First-principles data

NaPb2S4Sb [Fmm2] by r2SCAN with spin-orbit coupling → bandgap computed using r2SCAN with SOC 0.40 eV
KNO [C2/c] by r2SCAN → net magnetic moment μ 0.00 μ_B/atom
CSe2Zr2 [P-3m1] by HSE06 → calculated electronic band gap 0.00 eV
CaHgO6Sn2 [P21/m], temperature: 300 by Boltzmann equation in PET-MAD, on a structure that the potential relaxed and DFT didn't → off-diagonal share of the lattice thermal conductivity at 300 K in an MLIP-based BTE calculation 14 %, proportion of heat-carrying phonon scattering due to 4-phonon interactions at 300 K (Peierls-Boltzmann equation, machine-learning force field) 7 %, mean free path above which phonons carry half of the heat at 300 K (Boltzmann transport, machine-learned potential) 9.9 nm
Bi2OPbS3 [P4/nmm] by r2SCAN+rVV10 → E_f -0.73 eV atom⁻¹
K6O7Ti2 [P21/c] by r2SCAN+rVV10 → volume per atom 18.7 A^3/atom; vs measured: volume 19.16 Å³/atom (diffraction)
high-temperature germanium disulfide by r2SCAN+rVV10 → ρ 2.93 g/cm3, E_hull (compound itself excluded from the hull) 8 meV atom⁻¹, cohesive energy E_c 3.80 eV atom⁻¹; vs measured: density 2.89 g/cm³ (high-temperature form, single crystal, measured density); GeS2 (phase not stated): cohesive energy 3.63 eV per atom (heats of formation)
lutetium oxybromide [P4/nmm] by r2SCAN+rVV10 → ρ 7.74 g/cm3, E_hull (compound itself excluded from the hull) 13 meV atom⁻¹, cohesive energy E_c 6.15 eV atom⁻¹
GaN2Th2 [P4/nmm] by r2SCAN+rVV10 → spectral width of the hyperbolic region 0.35 eV, chroma 15, L* value 70, CIELAB a* 11, colour coordinate b* 11, minimum plasma frequency over polarization directions 1.78 eV
IrLi2N [P4/mmm] by r2SCAN → ρ 5.64 g/cm3, cohesive energy E_c 4.09 eV atom⁻¹, electronic DOS g(E_F) 0.171 per eV per atom
N2Ra2Zn [I4/mmm] by r2SCAN+rVV10, without spin-orbit coupling, averaged at 300 K → ⟨m_h*⟩ 0.80 m₀
Cd6Mg11Sr2 [R-3m] by r2SCAN → flat-surface solar absorptance 23 %, Q_LSP (−ε′/ε″) at 350 nm 2.07, 350 nm reflectivity 76 %, visible light transmission (VLT) at 10 nm film thickness 23 %, difference in reflectivity between polarization directions at a wavelength of 350 nm 2 points, ω_p,mid/ω_p,max (principal values) 0.98
ordered ReSe1.5S0.5 [P-1], gap: HSE06, wavelength: 589, thickness: 500 by r2SCAN+rVV10 with independent particles and HSE06's gap, at long wavelengths → long-wavelength refractive index (IPA) 3.45, long-wavelength birefringence in the independent-particle approximation 0.726
KNa5As2 [R-3m] by HSE06 → calculated minimum direct band gap 1.03 eV
KMgAs [P4/nmm] by r2SCAN+rVV10 → volume per atom 26.4 A^3/atom
MoN3Rb3 [C2/m] by r2SCAN → E_f -0.44 eV atom⁻¹
Ba2KOSb [P4/mmm] by PBEsol, fully quasi-harmonic → full-QHA α_V/3 at 300 K (PBEsol) 24.0 ppm/K
NbOsSn [F-43m] by r2SCAN → net magnetic moment μ 0.00 μ_B/atom
Rh9Ti5 [P-1] by r2SCAN → E_hull (compound itself excluded from the hull) 40 meV atom⁻¹, electronic DOS g(E_F) 0.51 per eV per atom
Ag3KO2 [Fd-3m] by HSE06 → calculated minimum direct band gap 1.28 eV
β-gallium nitride, temperature: 300 by r2SCAN → lattice thermal conductivity along the most conductive direction at 300 K (BTE, r2SCAN) 223.96 W m⁻¹ K⁻¹, isotopically pure average lattice thermal conductivity at 300 K (r2SCAN, BTE) 322.69 W m⁻¹ K⁻¹, four-phonon contribution to the total scattering rate of heat-carrying phonons at 300 K (BTE, r2SCAN) 6 %, Λ at κ_cum/κ_L = 0.5 (r2SCAN phonon BTE, 300 K) 291.3 nm, BTE-calculated LTC along the a axis at 300 K using r2SCAN 223.96 W m⁻¹ K⁻¹, BTE-calculated b-direction phonon thermal conductivity κ_ph at 300 K in r2SCAN 223.96 W m⁻¹ K⁻¹; vs measured: GaN (P63mc): thermal conductivity 2 W/(cm K), or 200 W/(m K) (single crystal, 1e+18 carriers per cm³, in the basal plane, 298 K, n-type, laser flash)
BeTiO3 [Pmc21] by r2SCAN → electronic contribution to the dielectric constant from r2SCAN 3.75
B2Mo3 [Cmmm] by PBEsol → E_f -0.42 eV atom⁻¹
copper(I) iodide [R-3m] by r2SCAN+D4, averaged at 300 K → ⟨m_h*⟩ 0.80 m₀; vs measured: CuI (F-43m): hole mass 1.4 m_e (from emission band temperature shift, exciton-electron collision emission)